Simulation summary

* Ge2O6ScTa [Pmm2]: MACE-MPA-0 (machine-learned potential) volume per atom 13.9 Å3/atom
* ordered Sn0.75Si0.25O2 [Cmmm], +2% uniaxial strain parallel to [001]: GLLB-SC computed energy gap 2.81 eV
* zinc-blende AlP [F-43m], +0.8% biaxial strain in the (111) plane: GLLB-SC m_h* (harmonic average over directions) 0.389 m₀
* NaCl-type titanium monoboride: MACE-MPA-0 (machine-learned potential) (remark: without LO-TO splitting) highest optical phonon frequency at Γ 479 cm^-1
* PbZnSe2 [R-3m], -2.4% biaxial strain in the (0001) plane: SevenNet-l3i5 (machine-learned potential) energy relative to the unstrained structure 7.677 meV atom⁻¹, average in-plane normal stress (+ tensile, − compressive) -2.167 GPa
* IGZO (InGaZnO4) [R3m], biaxially strained by -2% in the (0001) plane: PBE a 3.293 Å, cell parameter along the c axis 26.64 Å, calculated density 6.250 g cm⁻³, nearest-neighbor distance averaged over all atoms 2.001 Å, shortest bond length from In to its first coordination sphere 2.202 Å, longest center-to-vertex distance in the In coordination polyhedron 2.203 Å [expt.: InGaZnO4 (amorphous): density 5.9 g/cm³ (film, X-ray reflectivity)]
* SiO2 [C2]: BKS (force field) volume per atom 17.6 Å3/atom [expt.: SiO2 (P3121): volume 12.62 Å³/atom (diffraction)]
* vanadium dioxide(R), biaxially strained by +0.75% in the (110) plane: PBEsol ε_zz (z normal to the (110) plane) -0.268 %
* ScAl3O6 [Cm]: MACE-MPA-0+D3(BJ) (machine-learned potential) volume per atom 10.1 Å3/atom
* Ba3Ni4Ge12Si4 [I4/mmm]: PBE maximum atom-resolved spin moment 0.000 μ_B
* AgCuI2 [P3m1]: PBEsol volume per atom 29.6 Å3/atom
* Ga2LiNaTe4 [P-42c]: PET-MAD-S 1.6 (machine-learned potential) B_0 29 GPa
* Cd3Mg3S5Se [P3m1]: PET-OMat-S (machine-learned potential) Voigt–Reuss–Hill shear modulus 17.84 GPa, Young's modulus E in the Hill approximation 48.02 GPa, C11 77.06 GPa, C12 43.44 GPa, C13 35.26 GPa, C33 85.86 GPa
* PtS8Sn3 [R-3m], biaxially strained by +0.8% in the (0001) plane: vdW-DF volume per atom 25.5 Å3/atom
* GST (Ge2Sb2Te5) [Cm], -3% uniaxial strain parallel to [001]: r2SCAN energy relative to the unstrained structure 5.939 meV atom⁻¹, uniaxial stress (tension positive) -2.026 GPa
* zinc-blende gallium antimonide, biaxially strained by -2% in the (001) plane: PBEsol volume per atom 27.9 Å3/atom
* CoNiRu2Si8 [Cm]: PBEsol E_form -0.48 eV atom⁻¹
* O6Si2Ti [C2], biaxially strained by +1% in the (100) plane: PBEsol ε(0) 5.5
* TaW7 [P2/m], -2.25% uniaxial strain along [001]: PBEsol volume per atom 15.7 Å3/atom
* LaO6V2Y [Pmn2_1], +3% [001]/[100] shear strain: SevenNet-0 (machine-learned potential) energy relative to the unstrained structure 1.597 meV atom⁻¹, τ_shear 1.399 GPa
* K2NiO2 [I4/mmm], biaxially strained by -3% in the (001) plane: PBE+U volume per atom 19.6 Å3/atom [expt.: unstrained K2NiO2 (I4/mmm): volume 20.06 Å³/atom (diffraction)]
* AsGa3P2 [Imm2]: PBE+D3 (remark: doubtful: it includes the strain energy of another functional's geometry) E_form -0.40 eV atom⁻¹
* rock-salt TaC [Fm-3m]: PW91 density of states N(E) averaged over approximately E_F ± 0.2 eV 0.314 states/eV per atom, average Fermi velocity 9.581 10⁵ m/s
* BaMg2Bi2 [P-3m1]: HSE06 computed energy gap 1.05 eV
* Fe2GaP [P2_1], ε_biax = +4.5% in the (001) plane, all other strains zero: PBEsol total magnetic moment per atom 0.52 μB/atom
* ordered Sc0.8Ga0.2N [C2/m]: PBE calculated density 4.726 g cm⁻³, nearest-neighbor distance averaged over all atoms 2.220 Å, a 10.46 Å, b-axis lattice constant 3.167 Å, cell parameter along the c axis 7.738 Å, angle β between the conventional lattice vectors a and c 118.8 °
* Cu4ScY3 [Im-3m], biaxially strained by -3% in the (001) plane: r2SCAN volume per atom 19.2 Å3/atom
* PbHgSeTe [R3m]: PBEsol computed energy gap 0.00 eV
* Pb3SnZr2O9 [Cmmm], at 12 GPa: r2SCAN m_h* (harmonic average over directions) 0.597 m₀
* PtSe4Ta [P2/m], pressure: 6 GPa: optB88-vdW density of states N(E) averaged over approximately E_F ± 0.2 eV 0.578 states/eV per atom
* Ti3WSi8 [Amm2]: PET-OMAD-S (machine-learned potential) (remark: without LO-TO splitting) highest optical phonon frequency at Γ 456 cm^-1
* Hf3O8Sn [I2_12_12_1]: PBEsol E_form -3.15 eV atom⁻¹